According to DFT-r2SCAN, TiCu2Zn (Fm-3m) has a cell volume per atom of 13.1 Å^3/atom. According to DFT-HSE06, RbMgSb (P-6m2) has a calculated band gap Eg of 1.36 eV. At the DFT-HSE06 level, AgCuS (Cmcm) shows a calculated smallest valence-to-conduction band separation at the same k-point of 1.03 eV. In experiments on AgCuS (room-temperature orthorhombic (beta), Cmc21), the band gap is 0.9 eV (optical diffuse reflectance). At the r²SCAN+U level, Sm2MnSbO7 (Imma) (remark: 4f moments left out; the magnetic order is undecided) shows a largest atomic magnetic moment of 3.45 μB, a volume magnetization μ0M of 0.00 T and an energy gain of the FM state over the most stable alternative spin configuration of -1 meV per magnetic atom. At the r²SCAN+rVV10 level, K3OsN3 (R-3c) shows a cell volume per atom of 21.8 Å^3/atom. At the r²SCAN+D4 level, (S4)(PF6)2 (P-1) shows an E_form of -2.12 eV/atom. According to DFT-PBE, Mn4NiPt3 (P4/mmm) has a cell volume per atom of 13.9 Å^3/atom. According to r²SCAN+rVV10, GdZnAlTe4 (Pnma) has a cell volume per atom of 32.6 Å^3/atom. According to DFT-r2SCAN, LuHf2Ir3Sn3 (Imm2) has a net magnetization of 0.00 μ_B/atom. At the r²SCAN+U, with Eu²⁺ and U = 5 eV level, EuIrZn2 (Cmcm) shows a position of the lowest unoccupied 4f level (r2SCAN+U) of 8.7 eV and a top of the occupied 4f states (r2SCAN+U) of -1.3 eV. At the DFT-r2SCAN level, ZrBiSb (Pnma) shows a crystal density of 9.17 g/cc, a formation energy ΔEcp relative to the most competing phases of 63 meV/atom, an atomization energy per atom of 3.99 eV/atom and a density of states at the Fermi energy of 0.21 per eV per atom. According to DD-r²SCANH, B3P (R-3m) has a lowest direct band-to-band transition energy minus band gap in DD-r2SCANH of 0.08 eV. At the DFT-PBEsol level, copper(II) nitrate (C2/c) shows a largest atomic magnetic moment of 0.50 μB, a volume magnetization μ0M of 0.00 T and an energy gain of the FM state over the most stable alternative spin configuration of -65 meV per magnetic atom. According to DFT-r2SCAN, RbFe(OH)F3 (Pnma) has a calculated smallest valence-to-conduction band separation at the same k-point of 2.29 eV. According to DFT-r2SCAN, potassium disilicate (Cm) has a cell volume per atom of 15.1 Å^3/atom. Experiment gives K2Si2O5 (Cc) a volume of 15.15 Å³/atom (150 K, diffraction). According to DFT-PBE, Hf7O8N4 (P1) has a net magnetization of 0.00 μ_B/atom. At the DFT-HSE06 level, Ba2MgBiSb (Cmc21) shows a cell volume per atom of 39.5 Å^3/atom. According to DFT-r2SCAN, Fe2VS4 (P-1) has a largest atomic magnetic moment of 3.41 μB, a volume magnetization μ0M of 0.00 T, an absolute DOS spin polarization at EF of 0.0 % and an energy gain of the FM state over the most stable alternative spin configuration of -119 meV per magnetic atom. At the r²SCAN+rVV10 level, Cs2CuAuBr6 (P42/mnm) shows a crystal density of 5.31 g/cc, a formation energy ΔEcp relative to the most competing phases of -5 meV/atom and an atomization energy per atom of 2.92 eV/atom. According to DFT-r2SCAN, TcClF3 (P-4n2) has a calculated band gap Eg of 1.82 eV. According to r²SCAN+rVV10, K8I7 (Fm-3m) has a largest atomic magnetic moment of 0.02 μB. According to DFT-r2SCAN, K3Mn2P2F (I4/mmm) has a cell volume per atom of 22.8 Å^3/atom. At the the RPA on formation and cohesion (on PBEsol's orbitals) level, Ti2Ag (I4/mmm) (remark: from hcp Ti) shows a random-phase-approximation (RPA) formation energy of -0.08 eV/atom. Experimentally, Ti2Ag (I4/mmm) has a formation enthalpy of -6.901 kJ/mol (powder, direct synthesis calorimetry). At the DFT-PBE level, V5C3As2 (R-3m) shows a net magnetization of 0.00 μ_B/atom. According to DFT-r2SCAN, UOsIrBe2 (P4/nmm) has a calculated band gap Eg of 0.00 eV. At the DFT-HSE06 level, TlSrO2Cl (C2/m) shows a calculated band gap Eg of 2.90 eV. At the DFT-r2SCAN level, La3Os2N6 (I4/mmm) shows a crystal density of 9.53 g/cc, an atomization energy per atom of 6.05 eV/atom and a density of states at the Fermi energy of 0.30 per eV per atom. At the DFT-r2SCAN level, BaSrNbMoO6 (F-43m) shows an E_form of -2.91 eV/atom. According to DFT-r2SCAN, CaCoAs (Pnma) has an E_form of -0.69 eV/atom. According to DFT-r2SCAN, La2MgAg (Fm-3m) has a crystal density of 5.74 g/cc, a formation energy ΔEcp relative to the most competing phases of 71 meV/atom, an atomization energy per atom of 3.24 eV/atom and a density of states at the Fermi energy of 0.97 per eV per atom. At the DFT-r2SCAN level, Ti6Ta4N5 (Amm2) shows a net magnetization of 0.00 μ_B/atom. At the DFT-HSE06 level, K2RuTaO6 (Fm-3m) shows a net magnetization of 0.00 μ_B/atom.